* ordered Hf$_{0.25}$Zr$_{0.75}$O$_{2}$ [No. 25]: RPBE computed band gap 4.21 eV
* CGeSe$_{4}$ [No. 9], +2.25% shear strain between [100] and [010]: HSE06@PBE computed band gap 1.99 eV
* ordered GaP$_{0.5}$As$_{0.5}$ [No. 156], P3m1 order with 33% unlike pairs: PBE+D3(BJ) computed band gap 1.17 eV; vs experiment: GaP0.5As0.5 (alloy, F-43m): band gap = 2.0 eV (300 K)
* Al$_{4}$In$_{2}$N$_{5}$P [No. 156], +1% biaxial strain in the (0001) plane: GGA-PBEsol computed band gap 0.00 eV
* Ba$_{3}$O$_{2}$Se [No. 139], on the lattice of Ba3O2S: HSE06@PBE computed band gap 2.46 eV
* C$_{2}$HfSi [No. 186], +1.6% biaxial strain in the (0001) plane: WC computed band gap 1.24 eV
* Mg3ZnO4 [P4/mmm], -3% uniaxial strain along [001]: HSE06@PBE computed band gap 5.05 eV
* C$_{2}$Si$_{2}$SnTi [No. 156]: GGA-PBEsol computed band gap 0.00 eV
* AlGa$_{2}$P$_{3}$ [No. 119]: GGA-PBEsol computed band gap 1.47 eV
* CGe$_{2}$Se$_{6}$ [No. 21], at 3 GPa: DFT-LDA (remark: doubtful: so small a gap may close between the k-points) computed band gap 0.08 eV
* BGaN$_{2}$ [No. 156], +1.6% biaxial strain in the (0001) plane, other dimensions held: HSE06@PBE computed band gap 4.41 eV
* selenium (Se) [No. 51], +1.5% biaxial strain in the (010) plane, other dimensions held: GGA-PBEsol computed band gap 0.00 eV; vs experiment: unstrained Se (hexagonal, P3121): band gap = 1.74 eV (300 K)
* C$_{3}$Ge$_{5}$ [No. 215], +1% uniaxial strain along [001]: GGA-PBE computed band gap 0.00 eV
* rock-salt sodium iodide, +0.8% biaxial strain in the (110) plane: GLLB-SC computed band gap 6.68 eV; vs experiment: unstrained NaI (rock salt, Fm-3m): band gap = 5.9 eV (mostly low-temperature values)
* wurtzite zinc sulfide [No. 186], started as wurtzite: r²SCAN computed band gap 2.89 eV; vs experiment: band gap = 3.91 eV (2H, 2 K, gap at Gamma)
* Ag$_{3}$CdNiSe$_{4}$ [No. 215], spins alternating (111) planes: RPBE computed band gap 0.00 eV